Computed values

crystal & symmetry & case & experiment & functional & volume [Å³/atom] \\
\hline
hexagonal TaB$_2$ & - & - & volume = 8.98 Å³/atom (diffraction) & LDA & 9 \\
In$_5$N$_2$P$_3$ & Imm2, #44 & -0.75% axial strain in the [100] direction & - & vdW-DF-cx & 21 \\
V$_3$Cr$_3$C$_4$ & P-3m1, #164 & at p = 5 GPa & - & MACE-MPA-0 (machine-learned potential) & 10 \\
CdHf$_2$ & I4/mmm, #139 & - & - & MACE-MPA-0 (machine-learned potential) & 22 \\